{"compound": "HfPtGe (hafnium platinum germanide)", "space_group": "P6̄2m", "system": "(101̄0) surface, film thickness 5.8 Å", "method": "PET-OMat-S (machine-learned potential)", "surface energy [J/m2]": 1.82}
{"compound": "TiSb (titanium antimonide)", "space_group": "P2₁3", "method": "MS2", "density of states within about 0.4 eV of the Fermi level [states/eV per atom]": 0.582}
{"compound": "Co-Pt-Cu compound Co₅Pt₆Cu", "space_group": "Cmmm", "method": "PET-OMat-S (machine-learned potential)", "bulk modulus [GPa]": 175}
{"compound": "Mg-Hf-Pt compound Mg₂HfPt₃", "space_group": "P3̄m1", "system": "(101̄0) surface, film thickness 11.8 Å", "method": "mBEEF", "work function [eV]": 3.94}
{"compound": "K₂Li₂ThS₄ (potassium lithium thorium sulfide)", "space_group": "C2/m", "method": "DFT (PBEsol)", "volume [Å³/atom]": 23.6}
{"compound": "Al2O3", "space_group": "Pm", "method": "HSE06 hybrid DFT", "theoretical widest gap near the Fermi level [eV]": 6.294, "theoretical gap between filled and empty levels [eV]": 6.294, "observed": "Al2O3 (R-3c): band gap 9.57 eV (at an unstated temperature, by vacuum ultraviolet spectroscopy)"}
{"compound": "L10 VRh(1 1 0) surface", "system": "film thickness 15.3 Å", "method": "r2SCAN meta-GGA", "work function [eV]": 4.60}
{"compound": "Hf-Zr-Ni-Bi compound Hf₃Zr₃NiBi₂", "space_group": "P31m", "method": "HSE06 hybrid DFT", "density of states within about 0.4 eV of the Fermi level [states/eV per atom]": 0.502}
{"compound": "In₃GaSe₃S", "space_group": "Pm", "system": "two-dimensional crystal, 1-layer", "method": "r2SCAN+D3(BJ)", "cleavage energy [J/m2]": 0.26}
{"compound": "Cd2Si2PAs3", "space_group": "C2", "system": "Ge substituting for P, 1 in 4", "method": "HSE06 hybrid DFT", "theoretical widest gap near the Fermi level [eV]": 0.864, "theoretical gap between filled and empty levels [eV]": 0.460, "net spin moment of the cell [μB]": 1, "largest spin moment on one atom [μB]": 0.245}
{"compound": "TaNbN2", "space_group": "P-6m2", "method": "DFT (PBEsol)", "lowest optical phonon at the zone centre (negative if imaginary) [cm⁻¹]": 183.9}
{"compound": "MnCo2CSn", "space_group": "P4/mmm", "system": "Ni substituting for Co, 1 in 12", "method": "r2SCAN meta-GGA", "density of states within about 0.4 eV of the Fermi level [states/eV per atom]": 0.566, "spin polarisation near the Fermi level [%]": -34.38, "net spin moment of the cell [μB]": 26.72, "largest spin moment on one atom [μB]": 2.785}
{"compound": "Ba-La-Co compound BaLa₂Co", "space_group": "P3̄m1", "method": "DFT (PBEsol)", "density of states within about 0.4 eV of the Fermi level [states/eV per atom]": 1.024, "shear modulus (Hill average) [GPa]": 9.75, "Young's modulus (Hill average) [GPa]": 25.51, "elastic constant C11 [GPa]": 45.01, "elastic constant C12 [GPa]": 19.80, "elastic constant C13 [GPa]": 11.43}
{"compound": "Fe-Co-Pt compound Fe₃Co₂Pt₄", "space_group": "C2/m", "method": "BEEF-vdW", "density of states within about 0.2 eV of the Fermi level [states/eV per atom]": 0.724, "spin polarisation near the Fermi level [%]": -48.12, "largest spin moment on one atom [μB]": 2.985}
{"compound": "Zn3Mo2O9", "space_group": "P21/m", "system": "Bi substituting for Mo (site 2 of 2), 1 in 4", "method": "vdW-DF2", "remark": "doubtful: it includes the strain energy of another functional's geometry", "substitution energy [eV]": 8.33}
{"compound": "GaVO₄ (gallium vanadium oxide)", "space_group": "Pnc2", "method": "r2SCAN meta-GGA", "lattice constant a [Å]": 4.766, "lattice constant b [Å]": 4.408, "lattice constant c [Å]": 5.573}
{"compound": "V6CrGe", "space_group": "Pm-3", "system": "neutral Ge-on-Cr antisite, 32-atom cell", "method": "HSE06 hybrid DFT", "density of states within about 0.4 eV of the Fermi level [states/eV per atom]": 0.663}
{"compound": "RuCo3Cu", "space_group": "R3m", "system": "(11-20) surface, 6.3 Å film", "method": "PBEsol+DMFT", "largest lasting moment of a d shell in the paramagnet [μB]": 1.311, "largest instantaneous moment of a d shell [μB]": 1.772, "mass enhancement of the quasiparticles": 2.664}
{"compound": "In₄PAsSb₂", "space_group": "I4̄2m", "system": "tin dopant on an indium site (SnIn), on 1 of 16 sublattice sites", "method": "r2SCAN meta-GGA", "remark": "doubtful", "substitution energy [eV]": 0.66}
{"compound": "Zr2MnRh", "space_group": "P4/mmm", "system": "(110) surface, 6.8 Å film", "method": "HISS", "remark": "doubtful: it includes the strain energy of another functional's geometry", "surface energy [J/m2]": 1.30}
{"compound": "ordered Bi₂S₁.₅Te₁.₅", "space_group": "Cm", "system": "neutral sulfur on the tellurium site (STe) (site 2 of 3), 30-atom cell, chemical potentials of the pure elements", "method": "PBEsol+D3(BJ)", "remark": "doubtful: it includes the strain energy of another functional's geometry", "defect formation energy [eV]": -0.25}
{"compound": "In₄Ga₃AlN₈ (indium gallium aluminum nitride)", "space_group": "Cmm2", "system": "lead dopant on an indium site (PbIn) (site 3 of 3), on 1 of 8 sublattice sites", "method": "r2SCAN+D3(BJ)", "theoretical widest gap near the Fermi level [eV]": 0.671, "theoretical gap between filled and empty levels [eV]": 0.000}
{"compound": "Ba₄MnNi₃As₄N₂", "space_group": "P1", "method": "MACE-MPA-0 (machine-learned potential)", "elastic Debye temperature [K]": 229.5}
{"compound": "BaTiO₃ (barium titanium oxide)", "space_group": "C2/m", "system": "(0 0 1) surface, film thickness 6.0 Å", "method": "HSE06 hybrid DFT", "electron affinity [eV]": 1.64, "observed": "BaTiO3 (phase not stated): electron affinity 3.82 eV (conduction band minimum relative to vacuum)"}
{"compound": "1T-NbTe₂", "space_group": "P3̄m1", "system": "tin dopant on a tellurium site (SnTe), 5.56% Sn substitution", "method": "r2SCAN+D3(BJ)", "remark": "doubtful: the cells may differ in a second way, such as a distortion that only some of them made, so their differences needn't come from the stated change", "lattice constant a [Å]": 3.679, "lattice constant c [Å]": 6.762, "mean distance from the doped site to its 3 nearest neighbours [Å]": 2.941, "change in volume per atom [%]": -1.934}
{"compound": "La-Pd-Ga-Sn compound La₂Pd₃Ga₄Sn", "space_group": "P4̄m2", "system": "neutral interstitial gallium (Gaᵢ), 30-atom supercell", "method": "DFT (PBEsol)", "density of states within about 0.4 eV of the Fermi level [states/eV per atom]": 0.454}
{"compound": "WMo₂Ge₄Si₂(0 1 0) surface", "space_group": "Fmm2", "system": "film thickness 12.1 Å", "method": "DFT-LDA", "density of states within about 0.2 eV of the Fermi level [states/eV per atom]": 0.603}
{"compound": "AlB₂As₃(1 0 0) surface", "space_group": "I4̄m2", "system": "film thickness 8.9 Å", "method": "rSCAN", "remark": "doubtful", "work function [eV]": 4.82}
{"compound": "CsMnInCl₆ (cesium manganese indium chloride)", "space_group": "P312", "system": "(112̄0) surface, film thickness 9.8 Å", "method": "HSE06 hybrid DFT", "surface energy [J/m2]": 0.14}
{"compound": "BaCa2P2", "space_group": "P-3m1", "system": "neutral Ba vacancy, 45-atom cell", "method": "r2SCAN meta-GGA", "mean outward shift of the defect site's first shell of neighbours [Å]": 0.135, "largest shift of a host atom [Å]": 0.135}
{"compound": "stannite-type Cu₂ZnSnS₄", "system": "manganese dopant on a copper site (MnCu), 25% Mn substitution", "method": "HSE06 hybrid DFT", "remark": "doubtful: the moment doesn't fit the electron count, so bands are partly filled on this k-mesh", "theoretical widest gap near the Fermi level [eV]": 0.641, "theoretical gap between filled and empty levels [eV]": 0.000, "net spin moment of the cell [μB]": 4.75, "largest spin moment on one atom [μB]": 4.415}
{"compound": "LaZrTe₃ (lanthanum zirconium telluride)", "space_group": "C2/m", "method": "optPBE-vdW", "density of states within about 0.4 eV of the Fermi level [states/eV per atom]": 0.554}